Simulation summary

| Crystal | Space group | System | Functional | Remark | Result | measured |
|---|---|---|---|---|---|---|
| cubic Ru3FeSc4 | No. 229 | - | MS0 | doubtful | volume 17 Å³/atom | - |
| cubic AuMoZr2 | No. 225 | - | r2SCAN meta-GGA | - | lattice constant a 6.731 Å; density 10.35 g/cm³; mean distance to the nearest neighbour 2.915 Å | - |
| cubic VRbN2 | No. 227 | - | N12-SX | - | computed band gap 1.3 eV | - |
| Al3Sc2Au2Zn | P-4m2 | - | GGA-PBEsol | - | density of states within about 0.2 eV of the Fermi level 0.385 states/eV per atom | - |
| NaCl-type tin monophosphide | - | - | r2SCAN meta-GGA | - | density of states within about 0.2 eV of the Fermi level 0.307 states/eV per atom; mean Fermi velocity 14.28 10⁵ m/s; shear modulus (Hill average) 47.60 GPa; Young's modulus (Hill average) 119.5 GPa; elastic constant C11 172.5 GPa; elastic constant C12 35.98 GPa | - |
| tetragonal Mg2SiTe4 | No. 121 | - | GGA-PBEsol | - | shear modulus (Hill average) 8.54 GPa; Young's modulus (Hill average) 22.78 GPa; elastic constant C11 36.99 GPa; elastic constant C12 13.19 GPa; elastic constant C13 20.58 GPa | - |
| Sr4AsBiO | I4mm | - | r²SCAN+D3(BJ)-ATM | - | formation energy -1.8 eV/atom | - |
| cubic ordered Ge0.625Si0.375 | No. 215 | - | PET-OMat-S (machine-learned potential) | without LO-TO splitting | highest zone-center phonon 391 cm-1 | - |
| orthorhombic ordered Ge0.5Si2.5C | No. 25 | uniaxial [100] strain of +2.4% | AM05 | - | density of states within about 0.2 eV of the Fermi level 0.156 states/eV per atom; energy relative to the unstrained cell 1.119 meV/atom; uniaxial stress, positive in tension 1.641 GPa | - |
| orthorhombic FeCrB2 | No. 38 | - | optB88-vdW | doubtful: it includes the strain energy of another functional's geometry | formation energy -0.4 eV/atom | - |
| Pb4SSe2Te | Cmmm | - | DFT-LDA | - | bulk modulus 57 GPa | - |
| monoclinic AlCuSeTe | No. 9 | - | PET-OMAD-S (machine-learned potential) | - | shear modulus (Hill average) 24.02 GPa; Young's modulus (Hill average) 63.78 GPa; Poisson's ratio (Hill average) 0.328; longitudinal speed of sound in a polycrystal 4.267 km/s; transverse speed of sound in a polycrystal 2.161 km/s; elastic Debye temperature 250.1 K | - |
| tetragonal GaFeCo2 | No. 123 | in the unit cell of Co2FeAl | PBEsol+DMFT | - | computed band gap 0.0 eV | unstrained GaFeCo2 (Fm-3m): band gap 0 eV (metallic, no gap) |
| orthorhombic GaCu3Ba2 | No. 25 | - | r2SCAN meta-GGA | - | density of states within about 0.2 eV of the Fermi level 0.636 states/eV per atom | - |
| orthorhombic Au6VTa | No. 65 | - | HSE06 hybrid DFT | without LO-TO splitting | highest zone-center phonon 184 cm-1 | - |
| A15 AlV3 | - | - | GAM | - | magnetic moment 0.4 μB/atom | - |
| tetragonal Pt4Mo | No. 87 | - | mBEEF | - | volume 15 Å³/atom | - |
| tetragonal YGeS | No. 129 | - | GGA-PBEsol | - | elastic constant C33 152.3 GPa; elastic constant C44 38.92 GPa; Drude plasma energy (mean over directions) 5.588 eV; Drude plasma energy (in the basal plane) 6.771 eV; Drude plasma energy (along c) 1.408 eV; resistivity times mean free path, ρλ (mean over directions) 15.51 10⁻¹⁶ Ω m² | - |
| monoclinic HgCd2SeTe2 | No. 8 | - | r2SCAN meta-GGA | without LO-TO splitting | highest zone-center phonon 173 cm-1 | - |
| orthorhombic InGaZnSc | No. 47 | - | MACE-MPA-0 (machine-learned potential) | - | lowest optical phonon at the zone centre (negative if imaginary) 82.84 cm⁻¹ | - |
| orthorhombic TiHfCN | No. 31 | - | BEEF-vdW | - | volume 12 Å³/atom | - |
| tetragonal AlGa2BP4 | No. 111 | - | PET-OMat-S (machine-learned potential) | without LO-TO splitting | highest zone-center phonon 577 cm-1 | - |
| rhombohedral ordered Sn0.5Ge0.3Si0.2 | No. 160 | - | r2SCAN meta-GGA | - | density of states within about 0.2 eV of the Fermi level 0.097 states/eV per atom | - |
| hexagonal yttrium disilicide (YSi2) | No. 191 | +3.6% axial strain along [1-100] at fixed cross-section | HSE06 hybrid DFT | - | density of states within about 0.2 eV of the Fermi level 0.554 states/eV per atom; mean Fermi velocity 6.615 10⁵ m/s; uniaxial stress, positive in tension 0.316 GPa | - |